{"formula": "Sc4HfN4", "sg": "R-3m", "xc": "r2SCAN", "volume per atom [Å3/atom]": 12.9}
{"formula": "Zn2Sn2Sb3As", "sg": "No. 5", "xc": "r2SCAN", "remark": "without spin-orbit coupling", "theoretical bandgap [eV]": 0.09}
{"formula": "CdGaSbS", "sg": "No. 31", "xc": "HSE06", "theoretical bandgap [eV]": 0.98}
{"formula": "zircon-type ZrSiO4", "xc": "PBE0", "theoretical direct band gap [eV]": 7.56, "theoretical band-gap energy (incl. SOC) [eV]": 7.27, "ρ [g/cm³]": 4.66, "ΔE vs. competing phases [meV atom⁻¹]": -22, "measured": "band gap = 7.1 eV (estimate from synchrotron-excited luminescence spectra), density = 4.69 g/cm³ (zircon, single crystal)"}
{"formula": "KAlTiO4", "sg": "P31c", "case": "(10-10) surface", "xc": "r2SCAN", "remark": "may be polar", "γ_surf [J m-2]": 1.47}
{"formula": "ZnAlON", "sg": "No. 26", "xc": "r2SCAN", "rigidity modulus [GPa]": 73, "elastic modulus [GPa]": 190}
{"formula": "MgZn2Te3", "sg": "No. 9", "case": "temperature: 300, mass of: Mg, mass: 65.4", "xc": "Boltzmann equation in the hybrid HSE06, with Mg's mass set to 65.4", "HSE06-BTE ratio of four-phonon to total scattering for heat-conducting modes at T = 300 K, with the mass of one atomic species altered [%]": 17.2, "κL-weighted median phonon MFP at 300 K (HSE06 BTE, one element's atomic mass modified) [nm]": 272.6, "a-axis lattice thermal conductivity at 300 K (BTE, HSE06, atomic mass of one element modified) [W/mK]": 11.26, "HSE06 phonon thermal conductivity in the b direction at 300 K from Boltzmann transport theory with one element's mass artificially altered [W/mK]": 10.41, "κph parallel to c at 300 K from the Peierls–Boltzmann equation at the HSE06 level, with one element assigned a different mass [W/mK]": 11.10}
{"formula": "double perovskite Ba2CaIrO6", "xc": "r2SCAN", "magnetisation μ0M [T]": 0.00}
{"formula": "MgZnGe2As4", "sg": "I-4", "xc": "r²SCAN+rVV10", "magnetization M [Bohr magnetons per atom]": 0.00}
{"formula": "Li5NbO5", "sg": "No. 12", "xc": "Boltzmann equation in the hybrid HSE06", "proportion of lattice thermal conductivity due to interband phonon tunnelling at 300 K (Boltzmann transport, HSE06) [%]": 23.44, "κph anisotropy ratio (max/min, 300 K, HSE06-BTE)": 2.35, "phonon thermal conductivity κph in the direction where it is lowest, from the Boltzmann equation with HSE06 at 300 K [W/mK]": 2.30, "mean frequency-normalised phonon linewidth at 300 K from HSE06 Boltzmann transport [%]": 6.80, "Tr(κph)/3 at 300 K at the HSE06 level [W/mK]": 3.41}
{"formula": "Bi2SnSe4", "sg": "R3m", "xc": "r²SCAN+rVV10", "magnetization M [Bohr magnetons per atom]": 0.00}
{"formula": "CaB2C6", "sg": "No. 191", "case": "temperature: 300", "xc": "r²SCAN+rVV10", "remark": "without scattering by electrons; metallic, and in good metals electrons carry most of the heat; the lattice part leaves out scattering by electrons, so may be too high", "max. principal κL (300 K, BTE, r2SCAN) [W/mK]": 105.58, "κL (avg., isotopically pure, 300 K, r2SCAN-BTE) [W/mK]": 84.70, "a-axis lattice thermal conductivity at 300 K (r2SCAN, phonon BTE) [W/mK]": 105.58, "lattice thermal conductivity along the b axis at 300 K (BTE, r2SCAN) [W/mK]": 105.58, "c-axis phonon thermal conductivity κph at T = 300 K (Boltzmann transport equation, r²SCAN meta-GGA) [W/mK]": 18.50}